Calculated properties

With r²SCAN, we obtain for lead-tin yellow type I (Pb2SnO4) [P42/mbc, tetragonal] an electronic permittivity of 4.84, an ionic permittivity of 8.00, a refractive index of 2.20, a birefringence of 0.017, a reflectance below the gap of 0.141 and an electronic polarisability of 16.5 Å³ per formula unit. In the lab, it shows a refractive index of 2.29 (lead-tin yellow type I, at 589 nm).

With r2SCAN and HSE06, we obtain for Sr5V3O13 [P63/m, hexagonal] an electronic permittivity of 3.13, an ionic permittivity of 6.64, a refractive index of 1.77, a birefringence of 0.022, a reflectance below the gap of 0.077 and an electronic polarisability of 32.3 Å³ per formula unit.

Calculations on Ag3PO4 [R3c] with HSE06 yield an electronic permittivity of 3.73, a refractive index of 1.93, a birefringence of 0.005, a reflectance below the gap of 0.101 and an electronic polarisability of 12.4 Å³ per formula unit. Measurements on Ag3PO4 (P-43n) find a refractive index of 1.975 (powder, at 589 nm, grain immersion in index oils).

Calculations on Ba2GaAsO [P21/m] with r2SCAN and r2SCAN+rVV10 yield an electronic permittivity of 10.4, an ionic permittivity of 13.3, a refractive index of 3.22, a birefringence of 0.606, a reflectance below the gap of 0.277 and an electronic polarisability of 24.3 Å³ per formula unit.